First-principles data

## MoSiC2 (P3m1)
DFT-r2SCAN results
remark: without LO-TO splitting
highest-frequency Γ mode without LO–TO splitting: 805 1/cm

## GaAl2AsSb2 (Imm2)
PET-OMat-S (machine-learned potential) results
lowest optical phonon frequency at Γ (imaginary shown as negative): 64.31 1/cm

## Ga5PAs4 (R3m), +0.5% biaxial strain in the (0001) plane
DFT-r2SCAN results
unit cell dimension a: 3.996 Å
c-axis lattice parameter: 48.58 Å
crystal density: 5.036 g/cc
average nearest-neighbor distance: 2.429 Å
shortest Ga–X distance (X in the first shell): 2.364 Å
distance from gallium to the furthest atom in its first coordination sphere: 2.455 Å

## ScInAl2N4 (P2/m)
LAK results
remark: doubtful
directional harmonic mean hole mass ⟨1/mh*⟩⁻¹: 0.584 m₀

## CdZn3Te4 (Amm2), +1.6% uniaxial strain along [001]
HSE06@PBE results
calculated smallest valence-to-conduction band gap at the same k-point: 1.578 eV

## La2Ni2Tl (Pbam)
DFT-PBE results
mean atomic volume: 23.3 A^3/atom

## Mo3ReS6Se2 (P-6m2), +0.5% uniaxial strain along [1-100]
PBE+D3(BJ) results
total magnetic moment per atom: 0.04 μB per atom

## BaCaNb2O6 (P4/mmm), on the lattice of SrCaNb2O6
DFT-PBE results
mean density of states in a window of roughly ±0.2 eV centred on EF: 0.233 states/eV per atom

## MgZn7O8 (Cm), +2% uniaxial strain along [100]
DFT-PBEsol results
mean atomic volume: 11.9 A^3/atom

## CdZn4Te5 (I-4m2)
DFT-PBE results
heat of formation: -0.37 eV per atom

## In4GaSb2As3 (R3m)
DFT-PBE results
remark: doubtful: it includes the strain energy of another functional's geometry
heat of formation: -0.18 eV per atom

## ScVZn2 (P4/mmm)
DFT (LDA) results
mean density of states in a window of roughly ±0.2 eV centred on EF: 1.067 states/eV per atom
mean magnitude of the group velocity on the Fermi surface: 1.857 10⁵ m/s
spin polarisation in the vicinity of the Fermi level: 6.87 %
maximum local spin moment: 0.835 μB

## TiWRu2 (P4/mmm)
DFT-PBEsol results
unit cell dimension a: 2.955 Å
c-axis lattice parameter: 6.558 Å
crystal density: 12.58 g/cc
average nearest-neighbor distance: 2.623 Å

## β-Si3N4, started as P63/m
PBE+D2 results
remark: doubtful: it includes the strain energy of another functional's geometry
heat of formation: -1.20 eV per atom
observed: formation enthalpy -828 kJ/mol (powder, 298.15 K, fluorine combustion calorimetry)

## MnPdTe2 (P-3m1), -1.5% uniaxial strain along [0001], other dimensions held
SevenNet-0 (machine-learned potential) results
strain energy per atom: 1.746 meV per atom
uniaxial stress σ (positive in tension): -1.635 GPa

## In5GaSe5S (P3m1)
PBE+D3(BJ) results
mean atomic volume: 28.0 A^3/atom

## AuLaO2 (P6_3/mmc)
DFT-PBE results
calculated smallest valence-to-conduction band gap at the same k-point: 2.729 eV

## In3BP4 (Pm)
PET-OMat-S (machine-learned potential) results
modulus of rigidity (Hill average): 21.37 GPa
VRH-averaged elastic modulus E: 57.98 GPa

## MoWCO (P3m1)
DFT-PBEsol results
heat of formation: -0.31 eV per atom

## GeSi2N4 (Pm), +1.6% uniaxial strain along [001], other dimensions held
GFN1-xTB (tight binding) results
effective mass of electrons: 0.90 m₀

## SrPbTi2O6 (I-42m), +4.5% biaxial strain in the (001) plane, other dimensions held
DFT-PBEsol results
average nearest-neighbor distance: 2.161 Å
shortest O–X distance (X in the first shell): 1.960 Å
distance from oxygen to the furthest atom in its first coordination sphere: 2.039 Å

## HfZr3O8 (P-4m2), +5.4% shear strain between [110] and [001]
PET-OMat-S (machine-learned potential) results
strain energy per atom: 1.626 meV per atom
shear stress component: 0.859 GPa

## Ta4CoNi3Si4 (Pm)
DFT-PBE results
heat of formation: -0.69 eV per atom

## NaNO2 (Imm2)
DFT-PBEsol results
mean atomic volume: 13.4 A^3/atom
observed: volume 13.92 Å³/atom (diffraction)

## CuBS2 (Amm2)
rev-vdW-DF2 results
mean atomic volume: 15.7 A^3/atom

## ScAl2N3 (Cm)
PET-MAD-S 1.6 (machine-learned potential) results
heat of formation: -1.68 eV per atom

## Cd2AsBr (R3m)
PET-OMat-S+D3(BJ) (machine-learned potential) results
remark: without LO-TO splitting
highest-frequency Γ mode without LO–TO splitting: 212 1/cm

## TaNbW2S8 (Pm)
DFT-PBEsol results
calculated bandgap: 0.00 eV

## Y5InN6 (C2/m)
DFT-PBE results
effective mass of electrons: 0.26 m₀

## HfWO5 (I4mm)
DFT-PBEsol results
effective mass of electrons: 0.42 m₀

## Ta5V3N8 (Fmm2), +3.38% shear strain between [001] and [100]
DFT (LDA) results
mean density of states in a window of roughly ±0.4 eV centred on EF: 0.139 states/eV per atom

## β-TaNO (P2_1/c), +1% uniaxial strain along [100]
DFT-PBE results
strain energy per atom: 1.015 meV per atom
uniaxial stress σ (positive in tension): 3.165 GPa